Calculated properties

Mg2GaPN4 (Pmn2_1, orthorhombic); DFT-HSE06; formation energy -0.9 eV atom⁻¹
strontium selenate (I4_1/a, tetragonal); DFT-r2SCAN; calculated density 4.59 g cm⁻³; E_hull (compound itself excluded from the hull) 9 meV per atom; atomisation energy per atom 4.46 eV atom⁻¹; vs experiment: SrSeO4 (orthorhombic): density 4.23 g/cm³
antipovite (Cu5O2(PO4)2), temperature: 300; r2SCAN+U (remark: without scattering by spins); maximum directional κ_L at 300 K from the r2SCAN+U phonon Boltzmann transport equation 2.07 W m-1 K-1; average κ_L at 300 K without isotope scattering (r2SCAN+U, phonon BTE) 1.53 W m-1 K-1; BTE-calculated LTC along the a axis at 300 K using r2SCAN+U 1.75 W m-1 K-1; r2SCAN+U phonon thermal conductivity in the b direction at 300 K from the Boltzmann transport equation 1.58 W m-1 K-1; κ_ph ∥ c (300 K, BTE, r2SCAN with Hubbard U) 1.39 W m-1 K-1
MgSn(BO3)2 (R-3, rhombohedral), (10-14)-oriented surface; DFT-r2SCAN; γ_surf 1.1 J/m²
MgHg2Te3 (Cc, monoclinic); derived from AMSET without the carriers' screening of phonons (r2SCAN's bands fitted to HSE06's, with spin-orbit coupling), and from the phonons' Boltzmann equation (r2SCAN+rVV10); ZT_max (n-type, T = 900 K, κ_ph scaled from 300 K) 1.753
BaScO3 (Pm-3m, cubic); DFT-r2SCAN; calculated density 5.25 g cm⁻³; E_hull (compound itself excluded from the hull) 101 meV per atom; atomisation energy per atom 5.96 eV atom⁻¹; density of states at the Fermi energy 0.69 per eV per atom
BaBi2O6 (P-31m); r2SCANh; computed E_g^dir 2.80 eV; computed energy gap including spin-orbit interaction 2.78 eV; calculated density 6.95 g cm⁻³; E_hull (compound itself excluded from the hull) -5 meV per atom; vs experiment: band gap 2.6 eV (powder, 295 K, diffuse reflectance), band gap 1.93 eV (PbSb2O6 type)
Li5Cd7 (C2/m, monoclinic); phonons alone in r2SCAN, at 300 K; electron mean free path λ at 300 K (r2SCAN, with any SOC correction) 12.2 nm; phonon contribution to the electrical resistivity at 300 K at the r2SCAN level, with any spin-orbit coupling (SOC) correction included 13.54 μΩ cm
LaAg4Si2 (Cmmm, orthorhombic), (010)-oriented surface; DFT-r2SCAN; γ_surf 1.1 J/m²
ZnBeO2 (I-42d, tetragonal); DFT-r2SCAN; κ_L along the highest-κ direction at 300 K (r2SCAN, BTE) 28.16 W m-1 K-1
Ta5Al3B (P63/mcm); DFT-r2SCAN; elastic shear modulus 138 GPa; Young's modulus (Y) 336 GPa
Sr2Ga3Sn (Fmmm); DFT-r2SCAN; intermediate principal plasma energy normalized to the largest 0.98; solar absorption efficiency of a flat surface 55 %; visible light transmittance of a film 200 nm thick 0.00 %; LSPR quality factor −ε′/ε″ (λ = 555 nm) 0.06; power reflection coefficient at 555 nm 53 %; reflectivity difference ΔR between polarisations at λ = 555 nm 29 points
AgMg2InSe4 (Cm); an optimally tuned hybrid (PBE-based, with a spin-orbit correction); computed lowest direct band gap minus fundamental band gap from the optimally tuned hybrid 0.00 eV
TbHTe (P-6m2); DFT-r2SCAN; elastic shear modulus 57 GPa; Young's modulus (Y) 135 GPa
CuMgInTe3 (Cm); r2SCAN+rVV10; elastic shear modulus 18 GPa; Young's modulus (Y) 47 GPa
NiPdSn4 (P4/mmm, tetragonal), (100)-oriented surface, treated as non-magnetic; DFT-r2SCAN; WF 4.4 eV
Cd2GeS4 (I-4, tetragonal), (123)-oriented surface; DFT-r2SCAN; γ_surf 0.6 J/m²
Hf4NbC4 (I4/m, tetragonal), (310)-oriented surface; DFT-r2SCAN; WF 3.7 eV
Zr2CS MAX phase (P63/mmc); DFT-r2SCAN; ρ(300 K) 16 μΩ cm; vs experiment: resistivity 176 μΩ cm (211 MAX phase, hexagonal, ceramic, 99.2% dense, 293.15 K, four-probe)
Ag2CdSiTeSe3 (Cm, monoclinic); r2SCAN+rVV10; computed VBM–CBM gap 0.7 eV
Heusler ScCu2Al; r2SCAN, with independent particles; imaginary refractive index k of the film at 365 nm 2.05; index of refraction of the film at 365 nm 3.02
TiSnO4 (I4_1md, tetragonal); DD-RSH-CAM with spin-orbit coupling; computed DD-RSH-CAM minimum direct gap minus fundamental gap 0.00 eV
MgSb2 (Immm); r2SCAN+rVV10; a-axis plasma energy ħω_p 4.92 eV; Drude plasma frequency for E ∥ b 4.84 eV; plasma frequency for light polarized along c 6.34 eV; intraband plasma frequency maximised over crystal directions 6.34 eV
NaCd2BO4 (I-42m, tetragonal); DFT-HSE06; computed VBM–CBM gap 2.7 eV
molybdenum(III) oxide (R-3c, rhombohedral); r2SCANh; computed E_g^dir 0.19 eV; calculated density 7.45 g cm⁻³
Sc5As2 (C2/c, monoclinic), (42-1)-oriented surface; DFT-r2SCAN; WF 3.3 eV
LaPd4Te2 (P4_2/mnm, tetragonal); DFT-r2SCAN; r2SCAN plasma frequency 2.48 eV; electrical resistivity of a square nanowire 8 nm wide at 300 K (r2SCAN) 53.6 μΩ cm; electrical resistivity due to phonon scattering at 77 K, calculated with Ziman's formula and the r2SCAN functional 20.04 μΩ cm; Drude relaxation time at 300 K 8.37 fs; temperature coefficient of the phonon-limited resistivity at 300 K in r2SCAN 0.344 % per K; ρ_max/ρ_min over crystal directions in r2SCAN 4.67
ordered Hf0.875Zr0.125O2 (I-4m2, tetragonal); DFT-HSE06; computed VBM–CBM gap 6.2 eV
Pd8In2Te (P4/mmm), (113) surface; DFT-r2SCAN; WF 4.6 eV
Ta2Ni3Ga (P6_3/mmc, hexagonal), (10-13)-oriented surface; DFT-r2SCAN; γ_surf 2.5 J/m²
ordered InSb0.5P0.5 (I-42d, tetragonal); r2SCAN+rVV10; r2SCAN-BTE κ_l ∥ a at 300 K 13.57 W m-1 K-1; component of the lattice thermal conductivity tensor along b at 300 K (DFT-r2SCAN, BTE) 13.57 W m-1 K-1; κ_ph ∥ c (300 K, BTE, r2SCAN) 12.81 W m-1 K-1; phonon mean free path at which the normalized cumulative κ_L reaches 0.5 (BTE with r2SCAN, T = 300 K) 387.4 nm; lattice contribution to the thermal conductivity at 300 K (directional average, single isotope per element, r2SCAN + BTE) 13.36 W m-1 K-1; four-phonon scattering fraction for heat-carrying modes at 300 K from the Boltzmann transport equation with r2SCAN 16.9 %
CaGe4O9 (C2, monoclinic); r2SCANh, of the electrons alone, at long wavelengths; birefringence δ 0.028; real part of the refractive index 1.774